Computed values

AlBN$_2$ (#156), P = 10 GPa / WC / volume per atom 7.9 Å³ per atom
S (Cmme), at 0.5 GPa / r²SCAN+D3(BJ) / volume per atom 23.4 Å³ per atom [experiment: S (Fddd) at ambient pressure: volume 25.52 Å³/atom (diffraction)]
Zr4Si2CN (P-3m1) / r2SCAN / volume per atom 15.8 Å³ per atom
LaPt$_2$Cd$_2$ (#139) / r2SCAN / volume per atom 22.0 Å³ per atom
monocalcium aluminate (#11), under biaxial strain of +1.6% in the (001) plane / r2SCAN / volume per atom 10.6 Å³ per atom [experiment: unstrained CaAl2O4 (P21/c): volume 12.73 Å³/atom (diffraction)]
BaCd2AgSi (I4mm) / SOGGA / volume per atom 23.5 Å³ per atom
HfSn$_3$S$_7$Se (#160) / r2SCAN / volume per atom 24.1 Å³ per atom
Ta2PtPd (Amm2) / HISS / volume per atom 16.3 Å³ per atom
CaLaCd$_2$ (#225) / r2SCAN / volume per atom 29.1 Å³ per atom
NbRuSi (#187), under biaxial strain of +1% in the (10$\bar{1}$0) plane / PBEsol / volume per atom 14.7 Å³ per atom
Ba$_2$CuNiGe$_6$ (#38) / PBEsol / volume per atom 20.1 Å³ per atom
strontium metaphosphate (#12) / PBEsol / volume per atom 11.1 Å³ per atom [experiment: SrP2O6 (P21/c): volume 13.76 Å³/atom (diffraction)]
In$_2$Ga$_3$As$_3$Sb$_2$ (#160) / MACE-MPA-0 (machine-learned potential) / volume per atom 28.6 Å³ per atom
PtSSe (#12), under biaxial strain of +2.4% in the (100) plane / rVV10 / volume per atom 22.7 Å³ per atom
NaYIn2Br6 (R3) / r2SCAN / volume per atom 34.6 Å³ per atom
Ge$_2$Si$_7$C (#160) / LDA / volume per atom 18.0 Å³ per atom